Formula	Space group	Functional	Cell volume per atom [Å^3/atom]	experiment
BiErNa$_{2}$S$_{4}$	P2/m	r2SCAN	23.0	-
U$_{2}$BaB$_{2}$O$_{10}$	C2/m	r2SCAN	16.4	-
Mo$_{2}$WTe$_{2}$S$_{4}$	P3m1	r²SCAN+rVV10	20.9	-
AlMnAg$_{2}$Te$_{4}$	I$\bar{4}$	r²SCAN+rVV10	30.3	-
AlMnKF$_{6}$	Pnma	r²SCAN+U	13.4	-
AuPt$_{3}$Sr$_{2}$Ge$_{4}$	P$\bar{4}$m2	r2SCAN	20.1	-
Ce$_{4}$O$_{3}$Cl$_{4}$	Pmm2	r²SCAN+U	20.6	-
Zr$_{2}$Fe$_{2}$Ca$_{3}$SiO$_{12}$	I4$_{1}$/acd	r²SCAN+U	12.6	-
yttrium diselenide	Immm	r²SCAN+rVV10	25.4	-
C$_{11}$H$_{9}$Cl$_{2}$N$_{3}$O$_{4}$	P$\bar{1}$	r²SCAN+rVV10	10.6	-
Pb$_{3}$Sb$_{8}$S$_{15}$	C2/c	r²SCAN+rVV10	25.9	volume 25.57 Å³/atom (diffraction)
AlMnLiH$_{6}$	P2$_{1}$/c	r2SCAN	8.0	-
Sn$_{2}$Ni$_{2}$VY	Pmn2$_{1}$	r2SCAN	18.8	-
Nb$_{3}$LaBa$_{4}$O$_{12}$	Fmm2	r2SCAN	15.2	-
RuNi$_{3}$La$_{2}$P$_{4}$	P$\bar{4}$m2	r2SCAN	15.8	-
Hf2Ti2Al3	P6/mmm	r2SCAN	17.6	-